{"compound": "rock salt RbI", "system": "under an applied pressure of 1.5 GPa", "method": "rSCAN", "cell volume per atom [Å³/atom]": 46, "measured": "RbI (Fm-3m) at ambient pressure: volume = 49.47 Å³/atom (diffraction)"}
{"compound": "BeGeN2", "space_group": "P-6m2", "method": "PBE+D3(BJ)", "cell volume per atom [Å³/atom]": 11}
{"compound": "CdZnS2", "space_group": "P-4m2", "system": "under an applied pressure of 4.5 GPa", "method": "r2SCAN meta-GGA", "cell volume per atom [Å³/atom]": 21}
{"compound": "SrMgHfZrO6", "space_group": "Pmm2", "system": "at 4 GPa", "method": "PET-MAD-S 1.6 (machine-learned potential)", "cell volume per atom [Å³/atom]": 14}